HSE06 hybrid DFT gives monoclinic I4In2Sn in C2/m, no. 12 (1.5 GPa) a computed band gap of 1.02 eV. HSE06 hybrid DFT predicts that tetragonal magnesium germanium nitride (MgGeN2) in I-42d, no. 122 (3 GPa) has a computed band gap of 4.11 eV. As measured, MgGeN2 (Pna21) has a band gap of 4.28 eV (film, optical transmittance). HSE06 hybrid DFT gives rhombohedral ordered CdS0.25Se0.25Te0.5 in R3m, no. 160 ((0001) plane strained biaxially by +1%) a computed band gap of 0.95 eV. AM05 gives monoclinic AsAuO5Zr in C2/c, no. 15 a computed band gap of 1.91 eV. HSE03+SOC predicts that tetragonal AgZn3 in I4/mmm, no. 139 (constrained to the PdZn3 lattice) has a computed band gap of 0.00 eV. As measured, unstrained Ag0.25Zn0.75 (alloy, P63/mmc) has a band gap of 0 eV (a metal, no gap). HSE06 hybrid DFT predicts that tetragonal AlNbNi2 in P4/mmm, no. 123 has a computed band gap of 0.00 eV. In the lab, AlNbNi2 (Fm-3m) shows a band gap of 0 eV (a metal, no gap). HSE06 hybrid DFT predicts that orthorhombic ordered AlP0.4As0.4Sb0.2 in Imm2, no. 44 (2 GPa) has a computed band gap of 1.50 eV. r2SCAN meta-GGA gives hexagonal AlTi2 in P63/mmc, no. 194 (constrained to the Ti2Sn lattice) a computed band gap of 0.00 eV.